First-principles data

Within r2SCAN+D3(BJ)-ATM, SnGeS4 in I41/a is found to have a highest Γ-point phonon frequency of the simulation cell of 431.8 cm-1 and a ΔH_mix relative to GeS2 (P42/nmc) and SnS2 (P42/nmc) of -3.361 meV per atom.
Within AM05, NaAgLi2Se2 in P-4m2 is found to have a mean atomic volume of 20.9 A^3/atom.
Co incorporated on the Ni sublattice (Co_Ni) in PdNiGe in P4/nmm (25% Co) was studied in PBE, where its average DOS within approximately ±0.4 eV of the Fermi level equals 0.272 states/eV per atom.
Within r²SCAN, Pd6InPb in P4/mmm is found to have a ΔH_mix relative to Pd3In (Pm-3m) and Pd3Pb (Pm-3m) of 5.489 meV per atom.
ScTaRu2Si2 in Pmn21 was studied in PET-OMat-S (machine-learned potential) (remark: without LO-TO splitting), where its highest phonon wavenumber at q = 0 (without LO–TO splitting) equals 407 cm-1.
A (100)-oriented surface of RuIrCo in Imm2 (4.0 Å film) was studied in PBE, where its surface energy per unit area equals 2.76 J/m².
Within PBEsol, Ti substituting for In in InSbNi2O6 in R3 (1 in 4) (remark: doubtful) is found to have a net spin magnetic moment per cell of 0.480 μ_B and a maximum atom-resolved spin moment of 1.384 μ_B.
N incorporated on the O sublattice (N_O) (site 1 of 2) in disodium peroxide (NaO) in P31m (1 in 18) was studied in PBEsol, where its net spin magnetic moment per cell equals 1 μ_B and its maximum atom-resolved spin moment equals 0.328 μ_B.
A (110)-oriented surface of Cs2PdPt2Se4 in Fmmm (5.7 Å film) was studied in r²SCAN (remark: doubtful: the cells may differ in a second way, such as a distortion that only some of them made, so their differences needn't come from the stated change), where its computed minimum vertical band gap equals 0.421 eV.
Within PBE, Fe substituting for Ni in C16 Zr2Ni in I4/mcm (1 in 8) is found to have a substitution energy of 0.62 eV.
monoclinic trinickel tetraselenide was studied in r²SCAN, where its unit-cell edge length a equals 12.07 Å, its lattice constant b equals 3.625 Å, its c-axis length equals 6.146 Å and its β (conventional cell) equals 120.1 deg. As measured, it has a = 12.15 Å (powder, diffraction, on the paper's own axes).
Neutral Al on the Sc site (Al_Sc) in scandium orthoaluminate (ScAlO3) in R3c (40-atom cell, from the pure elements) was studied in PBEsol, where its E_form equals 1.67 eV.
Neutral Ga on the Se site (Ga_Se) in a sheet of gallium(II) selenide (GaSe) (32-atom cell) was studied in r²SCAN, where its net spin magnetic moment per cell equals 1 μ_B and its maximum atom-resolved spin moment equals 0.124 μ_B.
CdZnS2 in P3m1 was studied in PBEsol, where its computed band gap Eg equals 1.32 eV.
Hg2SeS in P-4m2 was studied in PET-OMAD-S (machine-learned potential), where its mean atomic volume equals 27.0 A^3/atom.
Within PBEsol, F incorporated on the O sublattice (F_O) in rutile-type zirconium oxide (under +1% of biaxial strain in the (001) plane, 12.5% F) is found to have a unit-cell edge length a of 4.902 Å, a c-axis length of 3.251 Å, a mean distance between the dopant and its 3 nearest neighbours of 2.259 Å and a change in cell volume per atom of 0.872 %.
The (010) surface of Cd2HgSeTe2 in Imm2 (4.6 Å film) was studied in r²SCAN, where its IP equals 5.55 eV.
Au substituting for Pt in MoPt in Pmma (12.5% Au) was studied in PBEsol (remark: doubtful: the average over energy may be far from the value at the Fermi level itself, and can even change the other way), where its average DOS within approximately ±0.4 eV of the Fermi level equals 0.700 states/eV per atom.
Within r²SCAN, a (110)-oriented surface of WNi in P4/mmm (9.3 Å film) is found to have a WF of 4.36 eV.
Neutral Te on the Bi site (Te_Bi) in a sheet of BiSbTe3 (20-atom cell, from the pure elements) was studied in PET-OMat-S (machine-learned potential), where its E_form equals 1.08 eV.
A (311)-oriented surface of fcc gold (12.5 Å film) was studied in PBEsol, where its WF equals 5.14 eV. When Au (fcc (A1), Fm-3m) is measured, the work function is 4.9 eV.
Within WC, Ga incorporated on the Cu sublattice (Ga_Cu) (next to 4 Al, 4 Cu and 4 Pd) in FePd3Cu3Al in P-4m2 (16.7% Ga) is found to have an average DOS within approximately ±0.4 eV of the Fermi level of 0.612 states/eV per atom, a spin polarisation of the electronic states near the Fermi level of -52.77 %, a net spin magnetic moment per cell of 7.03 μ_B and a maximum atom-resolved spin moment of 3.217 μ_B.
W2GeSi3 in Cmmm was studied in PBE, where its average DOS within approximately ±0.4 eV of the Fermi level equals 0.155 states/eV per atom.
Within r²SCAN, N incorporated on the O sublattice (N_O) (site 3 of 4) in SnSiO4 in Pc (6.25% N) is found to have a net spin magnetic moment per cell of 1 μ_B.
In8PAs7 in R3 was studied in PBE+D3(BJ), where its computed gap between the highest occupied and lowest unoccupied levels equals 0.000 eV.
Within PET-OMat-S (machine-learned potential), a free-standing 2D crystal of 2H-vanadium(IV) telluride (4 layers) (remark: doubtful: it includes the strain energy of another functional's geometry) is found to have a cleavage energy Ecl of -0.02 J/m².
Mg3CdSSeTe2 in Pmm2 was studied in LAK, where its conduction-band effective mass equals 0.25 m0.
Within PBEsol, Ga incorporated on the Fe sublattice (Ga_Fe) (site 2 of 2) in Fe2CoNiB4 in Pm (12.5% Ga) is found to have a unit-cell edge length a of 3.926 Å, a lattice constant b of 3.004 Å, a c-axis length of 5.274 Å, a mean distance between the dopant and its 7 nearest neighbours of 2.243 Å and a change in cell volume per atom of 1.530 %.
Within PBE+D3(BJ), a free-standing 2D crystal of BiSbSe3 in R3m (3 layers) is found to have a computed band gap Eg of 0.26 eV.
Co3Cu in C2/m was studied in LAK, where its average DOS within approximately ±0.4 eV of the Fermi level equals 0.633 states/eV per atom, its spin polarisation of the electronic states near the Fermi level equals -60.56 % and its maximum atom-resolved spin moment equals 1.908 μ_B.
LaNi4Pt in Cmmm was studied in PBE, where its mean atomic volume equals 15.3 A^3/atom.
A neutral Al-site vacancy (V_Al) in Ga5AlAs6 in R3 (48-atom cell, from the pure elements) was studied in r²SCAN (remark: doubtful: it includes the strain energy of another functional's geometry), where its E_form equals 4.39 eV.